When cubic SmIr3B (No. 221) (+0.75% biaxial strain in the (001) plane) is calculated with TM, the calculated band-gap energy is 0.0 eV. When orthorhombic V2Au2Al3Ga (No. 69) is calculated with r2SCAN, the mean atomic volume is 15 Å³/atom. When monoclinic Y6ScGaN8 (No. 10) is calculated with PET-OMAD-S (machine-learned potential), the lowest optical phonon frequency at Γ (imaginary shown as negative) is -61.37 cm-1. When UAsTe (P4/nmm) is calculated with PBEsol, the mean atomic volume is 24 Å³/atom. In the lab, UAsTe (P4/nmm) shows a volume of 25.36 Å³/atom (diffraction).